DFT results

With HSE06 with independent particles, at 589 nm, we obtain for Zr(HPO3)2 [P-3m1] (wavelength: 589) a refractive index at 589 nm, if that lies below the direct gap, on HSE06's bands of 1.68 and a birefringence at 589 nm, if that lies below the direct gap, on HSE06's bands of 0.066.
With HSE06, we obtain for Al₉As₈N [P1, triclinic] a calculated band gap with spin-orbit coupling of 1.63 eV.
Calculations on MgAgAs-type PtLuSb with r2SCAN yield an energy of formation of -1.31 eV/atom.
Calculations on Nb₄N₃ [P3̄1m, trigonal] with r2SCAN yield a mean surface energy of the equilibrium shape of 2.41 J/m², a flatness of the equilibrium shape of 1, an elongation of the equilibrium shape of 1.08, a sphericity of the equilibrium shape of 0.97 and a formation energy of a 5 nm particle of -0.834 eV per atom.
Calculations on the ZrAg₂Cs₂Te₄ (010) surface [C222, orthorhombic] with r2SCAN+rVV10 yield an ionization energy of 2.60 eV.
With HSEsol, we obtain for MoBi₈As₇S₂₄ [P1, triclinic] a density of 5.49 g/cm³ and an energy above competing phases of 96 meV/atom.
With r2SCAN, we obtain for the (213) surface of alpha-Ta5Si3 [I4/mcm] a surface energy of 2.45 J/m2.
Calculations on CaIrO3-type MgGeO₃ (start: r²SCAN) with G0W0@r2SCAN yield a least direct gap by G0W0 from r2SCAN of 5.60 eV and an excess of the least direct gap over the band gap by G0W0 from r2SCAN of 0.03 eV. Experimentally, MgGeO3 (Pbca) has an optical gap of 5.68 eV (polycrystal, 295 K, diffuse reflectance).